Computed values

Calculations on cubic HgI (F-43m) with r2SCAN+D3(BJ) yield a volume of 46 Å³ per atom. When HgI (I4/mmm) is measured, the volume is 34.92 Å³/atom (150 K, diffraction).

With PBEsol, we obtain for tetragonal FePt2Li (P4/mmm) (remark: not the ground state) a lowest optical phonon at the zone centre (negative if imaginary) of 100.9 cm⁻¹.

With PBE+D3(BJ), we obtain for orthorhombic GeF2 (Pnma) (+1.5% equibiaxial strain in (001)) a calculated smallest direct gap of 4.377 eV.

Calculations on a two-dimensional crystal of GeSb2Te4 with r2SCAN+rVV10 (remark: doubtful) yield an electron affinity of 4.7 eV.

With PBEsol, we obtain for C15 LaPt2 (Fd-3m) a density of states within about 0.2 eV of the Fermi level of 0.377 states/eV per atom.

With GFN1-xTB (tight binding), we obtain for monoclinic Ga4PAs2Sb (Cm) a volume of 25 Å³ per atom.

With r2SCAN, we obtain for clinopyroxene CaMgSi2O6 a static dielectric constant of 8. As measured, it has a static permittivity of 8.6 (diopside, at 1 MHz).

With MACE-MPA-0 (machine-learned potential), we obtain for tetragonal Mg2HgZnO4 (P4/mmm) a volume of 12 Å³ per atom.

With PBEsol, we obtain for orthorhombic Sn2HfTiO6 (Amm2) a lattice constant a of 7.823 Å, a lattice constant b of 5.735 Å, a lattice constant c of 5.927 Å, a density of 6.991 g/cm³ and a mean distance to the nearest neighbour of 1.969 Å.

Calculations on trigonal Cd6S3SeTe2 (P3m1) with PET-OMat-S (machine-learned potential) yield a formation energy of -0.5 eV per atom.

Calculations on hexagonal TaCo (P-6m2) with r2SCAN yield a calculated band gap of 0.0 eV.

Calculations on trigonal Ga6N5P (P3m1) (+3% equibiaxial strain in (0001)) with PET-MAD-S 1.6 (machine-learned potential) yield an energy relative to the unstrained cell of 21.66 meV/atom and a mean in-plane stress, positive in tension of 8.712 GPa.

With PBE, we obtain for Ba2SnTiO6 (P4/mmm) an electron effective mass of 0.38 electron masses.

With PBEsol, we obtain for orthorhombic NiSi (Pmmn) ((100) in-plane biaxial strain of +2.4%, no out-of-plane cell relaxation) a calculated band gap of 0.0 eV. In the lab, unstrained NiSi (Pnma) shows a band gap of 0 eV (a metal, no gap).

With rev-vdW-DF2, we obtain for Mo2SeTe3 (P3m1) (-0.75% biaxial strain in the (0001) plane) a strain normal to the (0001) plane of 0.368 %.

With PBE, we obtain for triclinic Mg4Ge2SnSiN8 (P1) (shear strain of +0.75% between the [001] and [100] directions) an energy relative to the unstrained cell of 0.185 meV/atom and a shear stress of 0.652 GPa.